First-principles data

## monoclinic Cd3Te2Se [Cc, No. 9]
HSE06, with r²SCAN's spin-orbit correction results
theoretical absorber band gap in the cell: 1.20 eV

## L10 iron palladium [P4/mmm, No. 123]
r²SCAN results
net spin moment: 1.75 Bohr magnetons per atom
observed: Fe0.5Pd0.5 (alloy, Fm-3m): saturation moment per atom = 1.586 μB